Calculated properties

Q: What does HSE12 give for Co2ZrSb (P6_3/mmc)?
A: The DOS within ~0.2 eV of EF is 0.362 states/eV per atom.

Q: What does rVV10 give for CH4N2S (P2_1/c) (at 8 GPa)?
A: The hole effective mass (harmonic mean over directions) is 1.488 m₀.

Q: What does SevenNet-0 (machine-learned potential) give for IrTi (Pm-3m) (at 4 GPa)?
A: The volume per atom is 14.9 Å^3/atom.
Experiment gives IrTi (P4/mmm) at ambient pressure a volume of 14.74 Å³/atom (diffraction).

Q: What does HSE06 hybrid DFT give for Sm6O6TeS2 (P-31m)?
A: The maximum local spin moment is 4.903 μB.

Task: estimate the DFT-LDA result for In2ZnPdIr2Zr3 (Amm2) (remark: doubtful: it includes the strain energy of another functional's geometry).
Answer: E_f -0.67 eV atom⁻¹

Task: estimate the HSE06 hybrid DFT result for CsBiSSe (R3m).
Answer: E_f -0.81 eV atom⁻¹

Q: What does GGA-PBEsol give for ordered Ga0.5Al0.5P (R3m)?
A: The electron effective mass is 0.34 m₀.

Q: What does r2SCAN meta-GGA give for NiAuSn8 (C222)?
A: The E_f is 0.01 eV atom⁻¹.

Task: estimate the r2SCAN meta-GGA result for V2TaC2 (R-3m) (+0.8% biaxial strain in the (11-20) plane).
Answer: volume per atom 11.2 Å^3/atom

Q: What does r²SCAN+D3(BJ)+SOC give for W5Ta (C2/m)?
A: The E_f is -0.07 eV atom⁻¹.

Q: What does r²SCAN+rVV10 give for SiBi4Se7 (P-3m1) (-4.5% biaxial strain in the (0001) plane)?
A: The out-of-plane strain ε⊥ for the (0001) orientation is 4.410 %.

Q: What does r2SCAN meta-GGA give for Ga3Zr2 (Cmcm) (remark: doubtful: it includes the strain energy of another functional's geometry)?
A: The E_f is -0.63 eV atom⁻¹.

Q: What does MACE-MPA-0 (machine-learned potential) give for ordered Mg0.25Hg0.5Zn0.25Se (Aem2)?
A: The E_f is -0.58 eV atom⁻¹.

Q: What does TASK give for ferroelectric TaLiO3 (+1% uniaxial strain along [1-100]) (remark: doubtful)?
A: The electron effective mass is 1.05 m₀.

Q: What does GGA-PBEsol give for Al3Zr5 (I4/mcm) (-2.25% uniaxial strain along [001], other dimensions held)?
A: The strain energy Es is 6.141 meV/atom and the uniaxial stress σ (positive in tension) is -4.371 GPa.

Task: estimate the r2SCAN meta-GGA result for Ni3AgCu2Al2 (R3m).
Answer: E_f -0.18 eV atom⁻¹

Task: estimate the HSE06 hybrid DFT result for Rb3SbF6 (R3).
Answer: theoretical energy band gap 5.70 eV

Task: estimate the GGA-PBEsol result for SnAlFe (I4mm).
Answer: DOS within ~0.2 eV of EF 0.211 states/eV per atom, average band velocity magnitude at EF 5.522 10⁵ m/s, near-EF spin polarization 74.62 %, maximum local spin moment 1.172 μB, E_MCA (positive: easy axis, negative: easy plane) 0.030 meV/atom and Ku 0.316 MJ/m³

Task: estimate the rev-vdW-DF2 result for PtSn2WS8 (P2/m).
Answer: DOS within ~0.4 eV of EF 0.249 states/eV per atom

Task: estimate the PBEsol+DMFT result for NiCl3 (R-3c).
Answer: maximum dynamically screened moment of a d shell in the paramagnetic state 0.691 μB, largest instantaneous d-shell magnetic moment 1.393 μB and mass enhancement m*/m 2.341

Task: estimate the BEEF-vdW result for PbY4PTe2 (Imma).
Answer: E_f -1.12 eV atom⁻¹

Task: estimate the r2SCAN meta-GGA result for Ti6C3N2 (C2/m) (-2% biaxial strain in the (010) plane).
Answer: lattice constant a 5.177 Å, unit-cell edge length b 9.216 Å, lattice constant c 5.140 Å, volumetric mass density 5.050 g/cm³, avg. NN distance rNN 2.048 Å and minimum distance from C to its nearest neighbors 2.011 Å

Task: estimate the MACE-MPA-0 (machine-learned potential) result for Ta3B2 (P4/mbm) (-1.5% biaxial strain in the (110) plane).
Answer: volume per atom 12.4 Å^3/atom

Task: estimate the r2SCAN meta-GGA result for ordered Ga0.5Al0.5P0.25As0.75 (P3m1) (-1% uniaxial strain along [0001]).
Answer: theoretical energy band gap 1.52 eV

Task: estimate the HSE06+D3 result for SbSe2 (C2/m) (-2% biaxial strain in the (001) plane) (remark: doubtful: the result may have an error that comes from the set-up or the analysis).
Answer: maximum first-shell Se–neighbour separation r_max 2.848 Å

Task: estimate the v2-sregTM result for In2Ir2Ca (I4/mmm) (+3% uniaxial strain along [001]).
Answer: DOS within ~0.2 eV of EF 0.461 states/eV per atom

Q: What does GGA-PBEsol give for Cd4BeS5 (I-4)?
A: The volume per atom is 22.0 Å^3/atom.

Q: What does MACE-MPA-0 (machine-learned potential) give for GaNi4Ca4 (C2/m)?
A: The lowest zone-center optical phonon frequency (negative if imaginary) is 84.50 cm^-1.

Task: estimate the HSE06 hybrid DFT result for CsNa2As (R-3m).
Answer: theoretical smallest valence-to-conduction band gap at the same k-point 0.643 eV and total energy with respect to the Pmmn structure 24.35 meV/atom

Task: estimate the DD-r²SCANH result for K2TeO2F4 (I4/m).
Answer: theoretical energy band gap 8.57 eV

Q: What does GGA-PBEsol give for GaCrB2O6 (R-3) (+2.25% uniaxial strain along [0001])?
A: The lattice constant a is 4.562 Å, the lattice constant c is 14.49 Å, the volumetric mass density is 4.567 g/cm³, the avg. NN distance rNN is 1.506 Å, the minimum distance from Cr to its nearest neighbors is 1.996 Å and the maximum first-shell Cr–neighbour separation r_max is 1.996 Å.

Task: estimate the MACE-MPA-0 (machine-learned potential) result for Zn4O3Se (I-42m).
Answer: E_f -1.26 eV atom⁻¹